First-principles data

formula  symmetry  experiment  method  volume [Å³/atom]
Ca3 Ga2 In1 Mg3  P-62m, No. 189  -  r2SCAN  25.2
Rb2AlPu3O12  R-3m  -  r2SCAN  16.4
In1 Nb2 Rh3  P4/mmm, No. 123  -  r2SCAN  15.9
Co1 La4 Mg3  P4/mmm, No. 123  -  r2SCAN  29.4
TlCa3Fe2O8  Pmm2  -  r²SCAN+U  12.3
Cu3 Sr2 Zn5  P-4m2, No. 115  -  r2SCAN  19.0
Ba1 Br6 Na1 Tb1  P-31c, No. 163  -  r²SCAN+rVV10  35.5
Ca1 Mg14 Mn1 O16  Pmmm, No. 47  -  r²SCAN+U  9.8
Na1 Rb1 S3 Si1  P-1, No. 2  -  r²SCAN+rVV10  25.6
Cr1 F6 Li2 Mn1  P1, No. 1  -  r²SCAN+U  11.3
Pd4 Pt1 Sb2  P4/mmm, No. 123  -  r2SCAN  17.6
K3 Lu1 O8 P2  P2_1/m, No. 11  K3 Lu1 O8 P2 (P-3): volume = 14.68 Å³/atom (diffraction)  r2SCAN  14.4